Calculated properties

compound	space group	system	experiment	theory	average volume per atom [Å^3/atom]
Ti3Mo2	I4/mmm, tetragonal	-	-	LDA	15
Hf3Sn	P6_3/mmc, hexagonal	-	-	vdW-DF3-opt1	21
Cu2SiTe3	Imm2	-	-	HSE06	26
HgSnS2	P63mc	-	-	LDA	25
Li2CdSiSe2STe	Cm, monoclinic	-	-	PBEsol	24
Li2Sr2BrCl5	P1, triclinic	-	-	HSE06	27
CaCu2SiS4	I-42m, tetragonal	-	-	HSE06	20
Mg3ZrRh4	P4/mmm, tetragonal	-	-	MS1	15
CoIrSi4	R-3m, rhombohedral	-	-	HSEsol+SOC	13
MgIrNiGa	I-4m2	-	-	r2SCAN	13
wurtzite zinc oxide	P6_3mc, hexagonal	-	volume 11.90 Å³/atom (293 K, diffraction)	PET-MAD-S 1.6 (machine-learned potential)	12
SnGe3Si6	Imm2, orthorhombic	(100) in-plane biaxial strain of -1.5%	-	GFN1-xTB (tight binding)	23
Sn2SiGe5	Cm, monoclinic	-	-	vdW-DF2	29
Mg2LaZn3	P6/mmm	-	-	LDA	19
Sr2PdSn3	Cm, monoclinic	-	-	r2SCAN	28
lead(II) sulfide	R3m, rhombohedral	-	PbS (Fm-3m): volume 26.06 Å³/atom (250 K, diffraction)	HISS	32